First-principles data

| compound | space group | case | observed | functional | result |
|---|---|---|---|---|---|
| monoclinic RuPdGeSi | P2<sub>1</sub>, no. 4 | - | - | r²SCAN+rVV10 | density of states within about 0.2 eV of the Fermi energy 0.130 states/eV per atom |
| trigonal Ti<sub>2</sub>W<sub>2</sub>AlC<sub>3</sub> | P3m1, no. 156 | +0.5% biaxial strain in the (0001) plane | - | PET-OMat-S (machine-learned potential) | strain energy per atom 0.810 meV per atom; mean in-plane stress σ<sub>∥</sub> (positive = tensile) 2.128 GPa |
| V<sub>2</sub>MoO<sub>8</sub> | - | 2D slab, +1% uniaxial strain along a shortest lattice vector, other dimensions held | - | r2SCAN | computed band gap 1.56 eV |
| monoclinic CdCuW<sub>2</sub>O<sub>8</sub> | P2, no. 3 | - | - | PET-OMat-S (machine-learned potential) | mean atomic volume 12.4 Å3/atom |
| K2HgAs | P63/mmc | - | - | LAK | density of states within about 0.2 eV of the Fermi energy 0.657 states/eV per atom |
| Cd5ZnO6 | P-6m2 | - | - | optB88-vdW | mean atomic volume 15.4 Å3/atom |
| rhombohedral CoGa | R-3m, no. 166 | - | - | PBEsol | magnetization M 0.36 Bohr magnetons per atom |
| hexagonal GaBNP | P-6m2, no. 187 | - | - | LDA | mean atomic volume 14.8 Å3/atom |
| CdMgSSe | P3m1 | - | - | LDA | CBM effective mass 0.15 m₀ |
| monoclinic TiSnZrSe<sub>6</sub> | Cm, no. 8 | on the lattice of TiSnPtSe6 | - | PBE+D3(BJ) | average nearest-neighbor distance 2.592 Å; mean Zr-site bond distance (CN = 6) 2.657 Å |
| cubic VPtSi | F-43m, no. 216 | on the lattice of VCoSi | - | PBE | density of states within about 0.2 eV of the Fermi energy 0.716 states/eV per atom; ⟨v<sub>F</sub>⟩ 2.425 10⁵ m/s; DOS spin polarization near E<sub>F</sub> 45.46 %; largest on-site spin moment 0.666 μ_B |
| monoclinic SnSi<sub>4</sub>C<sub>2</sub>Ge<sub>3</sub> | Cm, no. 8 | +1% uniaxial strain along [001] | - | PET-OMat-S (machine-learned potential) | mean atomic volume 17.4 Å3/atom |
| c-Na<sub>3</sub>PS<sub>4</sub> | - | - | Na3PS4 (P-421c): band gap 4.05 eV (powder, UV-vis diffuse reflectance) | r2SCAN | computed band gap 2.57 eV |
| wurtzite GaP | - | -1% biaxial strain in the (10-10) plane | unstrained GaP (F-43m): volume 20.24 Å³/atom (diffraction) | CHGNet 0.3.0 (machine-learned potential) | mean atomic volume 20.7 Å3/atom |
| tetragonal Sr<sub>2</sub>BiNbO<sub>6</sub> | P4/mmm, no. 123 | at 10 GPa | - | PET-OMAD-S (machine-learned potential) | mean atomic volume 13.9 Å3/atom |
| cubic RbKPtI<sub>6</sub> | F-43m, no. 216 | +1.5% uniaxial strain along [111] | - | PBEsol | a 11.13 Å; calculated density 5.206 g/cm³; average nearest-neighbor distance 2.946 Å; shortest K nearest-neighbour distance 3.913 Å; maximum distance from K to its first-shell neighbors 3.978 Å; average transverse strain -0.344 % |